ordered Cd$_{0.625}$Hg$_{0.375}$S [P3m1, trigonal], (0001) biaxial strain, ε = -2% / DFT-LDA (remark: doubtful: the gap is so narrow that the bands may be crossed or inverted) / calculated smallest direct gap 0.108 eV
BaMgB2O5 [#5], biaxial ε∥ = -0.5%, (100) plane / HSE06 hybrid DFT / calculated smallest direct gap 6.446 eV / energy relative to the unstrained cell 0.229 meV/atom / mean in-plane stress, positive in tension -0.553 GPa
CaPb$_{2}$Br$_{5}$Cl [Cm, monoclinic] / HSE06 hybrid DFT / calculated smallest direct gap 4.359 eV
ordered GeS$_{0.5}$Se$_{1.5}$ [Cm, monoclinic] / rVV10 / calculated smallest direct gap 0.868 eV
ordered Cd$_{0.25}$Zn$_{0.75}$S [Amm2, orthorhombic], fixed MgZn$_{3}$S$_{4}$ cell / r2SCAN meta-GGA / calculated smallest direct gap 2.299 eV; vs experiment: Cd0.25Zn0.75S (alloy, P63mc): band gap 3.2 eV (film, optical absorption)
K$_{2}$LiYI$_{6}$ [R3, rhombohedral] / evGW0@PBEsol / calculated smallest direct gap 5.746 eV
SrPdO$_{3}$ [P6$_{3}$mc, hexagonal] / HSE06 hybrid DFT / calculated smallest direct gap 3.668 eV / hole mass (harmonic mean over directions) 2.393 m_e
SrCaCdTeO$_{6}$ [Cm, monoclinic] / HSE06 hybrid DFT / calculated smallest direct gap 3.648 eV / hole mass (harmonic mean over directions) 1.218 m_e
HgZn$_{3}$S$_{3}$Te [P3m1, trigonal] / QSGW / calculated smallest direct gap 1.292 eV
CuBC$_{4}$N$_{4}$ (copper(I) tetracyanoborate) [P$\bar{4}$3m, cubic], (111) biaxial strain, ε = +1.2% / r2SCAN meta-GGA / calculated smallest direct gap 3.557 eV
monoclinic wolframite scandium orthoniobate, (001) biaxial strain, ε = +2% / HSE06 hybrid DFT / calculated smallest direct gap 5.145 eV; vs experiment: unstrained ScNbO4 (monoclinic wolframite-type, P2/c): band gap 4.8 eV (powder, UV-vis diffuse reflectance)
Sc$_{2}$In$_{2}$Al$_{3}$N$_{7}$ [R3m, rhombohedral] / revPBE0 / calculated smallest direct gap 3.494 eV
MgTe (magnesium telluride) [R3m, rhombohedral], at 0.5 GPa / TASK / calculated smallest direct gap 4.812 eV; vs experiment: MgTe (zincblende, F-43m) at ambient pressure: band gap 3.4 eV (direct, low temperature)
Sr$_{2}$Ca$_{2}$Pb$_{2}$P$_{2}$BiSb [Cm, monoclinic] / CAM-B3LYP+SOC (remark: doubtful: it relaxed to a cell whose proportions differ from the given one's by over 8%) / calculated smallest direct gap 2.019 eV
HfZrS$_{2}$Te$_{2}$ [Cm, monoclinic], (100) biaxial strain, ε = +2% / r2SCAN+D3(BJ)-ATM+SOC / calculated smallest direct gap 0.540 eV
cuprite red copper oxide, +1.5% shear, axes [110] and [001] / DFT-LDA / calculated smallest direct gap 0.626 eV; vs experiment: unstrained Cu2O (Pn-3m): band gap 2.1 eV (direct)
Sc$_{2}$InAlN$_{4}$ [P2/m, monoclinic], +3.6% uniaxial deformation along [100], cell otherwise fixed / DD-RSH-CAM / calculated smallest direct gap 2.932 eV
CsLiZnTe2 [P3m1] / HSE06 hybrid DFT / calculated smallest direct gap 1.622 eV
SnPtS$_{2}$Se$_{2}$ [P$\bar{3}$m1, trigonal], (0001) biaxial strain, ε = -2% / rVV10 (remark: doubtful: the gap is so narrow that the bands may be crossed or inverted) / calculated smallest direct gap 1.006 eV
NaAgIn$_{2}$S$_{2}$Te$_{2}$ [C2, monoclinic] / DD-RSH-CAM / calculated smallest direct gap 2.077 eV
Cs$_{2}$CaGeCl$_{6}$ [Fm$\bar{3}$m, cubic] / HSE06 hybrid DFT / calculated smallest direct gap 4.751 eV
Ca$_{2}$MgTe$_{3}$ [P$\bar{3}$m1, trigonal] / evGW0@PBEsol / calculated smallest direct gap 3.645 eV
Ti$_{2}$S$_{4}$Br$_{3}$Cl [P1, triclinic] / DD-r2SCANH / calculated smallest direct gap 2.292 eV
Al6P3AsSb2 [P3m1], +1% uniaxial strain along [0001] / LC-ωPBE / calculated smallest direct gap 5.429 eV